First-principles data

the study of a defect (r²SCAN+rVV10, against HSE06's band edges) predicts that S on Cl's site in HfW3Cl10 in C2/m has a formation energy of the defect with the Fermi level at mid-gap, under growth conditions that favour it of 0.36 eV.

r²SCAN predicts that monoclinic Zr19C16As4 in C2/m has a volume of 14.3 Å³/atom.

r²SCAN+rVV10 predicts that the (110) A15 Ta surface has a work function of 4.21 eV. As measured, Ta (bcc, Im-3m) has a work function of 4.95 eV (single crystal, (110) face).

r²SCAN predicts that the (104) tetragonal MnFe3Al4 surface in P4/mmm has an E_surf of 1.60 J/m^2.

r²SCAN+rVV10 gives triclinic RbTmZrSe4 in P-1 a formation enthalpy of -1.84 eV/atom.

r²SCAN predicts that orthorhombic CrB in Pnma has a density of 6.18 g/cm3, an E_hull (compound itself excluded from the hull) of 32 meV/atom, a cohesive energy of 5.23 eV/atom and a density of states at the Fermi level of 0.87 per eV per atom. In experiments on CrB (orthorhombic (ξ), Cmcm), the density is 6.05 g/cm³ (pycnometry).

r²SCAN predicts that monoclinic Si3O6S in P21 has a volume of 15.4 Å³/atom.

GGA-PBEsol gives Ba2Nb2O5N in P4/mmm a net magnetization of 0.00 Bohr magnetons per atom.

r²SCAN+rVV10 predicts that orthorhombic PdSiS in Pca21 has a bulk modulus of 132 GPa.

HSE gives rhombohedral NaSnP in R-3m a computed energy gap of 0.32 eV. When NaSnP (P63mc) is measured, the optical gap is 0.95 eV (from a Tauc plot for an indirect gap, at an unstated temperature, by diffuse reflectance).

RPA, on RPBE's structures gives the (130) orthorhombic VCr2C2 surface in Cmcm (sites: 1) an adsorption energy ΔE_ads of H at the random-phase approximation (RPA) level of -0.46 eV.

r²SCAN predicts that the (001) orthorhombic In2O3 surface in Pnma (remark: perhaps lowered by a distortion) has an E_surf of 1.01 J/m^2.